Formula & Symmetry & System & Method & Remark & Result & observed \\
\hline
Mg6Rh5Au & Cmmm & - & r²SCAN & - & modulus of rigidity 61 GPa; Young's modulus 157 GPa & - \\
Zr$_5$Sb$_3$As & P6$_3$/mcm, hexagonal & element: Sb & r²SCAN+rVV10, calibrated & - & δ$_{IS}$(¹²¹Sb) 1.89 mm/s & - \\
triclinic Mn$_4$Al$_{11}$ & - & (111) slab & r²SCAN & - & γ$_{surf}$ 1.49 J/m^2 & - \\
Sr$_2$FeO$_3$ & Immm, orthorhombic & - & r²SCAN & - & K$_0$ 105 GPa & - \\
La$_2$Ge$_2$Se & R-3m, rhombohedral & - & r²SCAN+D4 & - & modulus of rigidity 27 GPa; Young's modulus 71 GPa & - \\
kawazulite (Bi$_2$Te$_2$Se) & - & - & HSE & without spin-orbit coupling & calculated E$_g$ 0.92 eV & band gap 0.29 eV (maximum of Bi2Te3-Bi2Se3 solid solutions, near this composition) \\
YScSe$_3$ & Pnma, orthorhombic & (100) slab & r²SCAN+rVV10 & - & γ$_{surf}$ 0.90 J/m^2 & - \\
Hg$_2$ZnSe$_2$S & Cmc2$_1$, orthorhombic & - & r²SCAN+rVV10 & - & ΔE$_f$ -0.44 eV atom⁻¹ & - \\
Y$_5$Bi$_4$Te & I4/m, tetragonal & - & r²SCAN+rVV10 & - & ΔE$_f$ -1.25 eV atom⁻¹ & - \\
CrThN$_2$ & P4/mmm, tetragonal & - & r²SCAN & - & magnetic moment per atom 0.00 μB per atom & - \\
YScB$_4$ & P6/mmm, hexagonal & - & r²SCAN, with independent particles & - & film extinction coefficient at 365 nm 1.79; n$_{film}$(365 nm) 2.61 & - \\
InAl4Sb5 & Imm2 & - & r²SCAN+rVV10 & - & magnetic moment per atom 0.00 μB per atom & - \\
BiGaTeO$_6$ & P312, trigonal & - & PBE0 & - & mean atomic volume 12.8 Å³/atom & - \\
Pd$_5$Se & C2/m, monoclinic & - & r²SCAN & - & ΔE$_f$ -0.10 eV atom⁻¹ & - \\
TiGe$_2$O$_6$ & C2/c, monoclinic & - & r²SCAN & - & mean atomic volume 12.9 Å³/atom & - \\
double perovskite LiLa$_2$SbO$_6$ & - & - & HSE06, of the electrons alone, at long wavelengths & - & linear birefringence 0.035; RI 1.972 & - \\
ordered CdTe$_{0.2}$S$_{0.8}$ & I-4, tetragonal & temperature: 600, bands: hse06, carriers: electrons, doping: 19 & strained cells' levels (r²SCAN, without spin-orbit coupling) & - & electron DP constant 4.1 eV & - \\
NaGdTi2O6 & Pmn21 & - & r²SCAN+U & - & ΔE$_f$ -3.30 eV atom⁻¹ & - \\
CdBe$_2$Se$_3$ & Cmc2$_1$, orthorhombic & - & r²SCAN+rVV10 & - & mean atomic volume 20.1 Å³/atom & - \\
Ti$_3$Al$_2$ & I4/mmm, tetragonal & (110) slab & r²SCAN & - & γ$_{surf}$ 1.77 J/m^2 & - \\
Ga$_4$GeSb$_2$Se & I-42m, tetragonal & - & perturbation theory (r²SCAN) & - & high-frequency dielectric constant ε$_∞$ used in the AMSET calculation 14.5 & - \\
SrSe (strontium selenide) & F-43m, cubic & - & r²SCAN+rVV10 & - & mean atomic volume 41.0 Å³/atom & SrSe (Fm-3m): volume 30.23 Å³/atom (diffraction) \\
CdAlBiTe & Pca2$_1$, orthorhombic & - & HSE & - & calculated E$_g$ 0.83 eV & - \\
Y2Mo3Si4 & P21/c & - & r²SCAN, from the optical spectrum & - & conduction-electron plasma energy 1.60 eV & - \\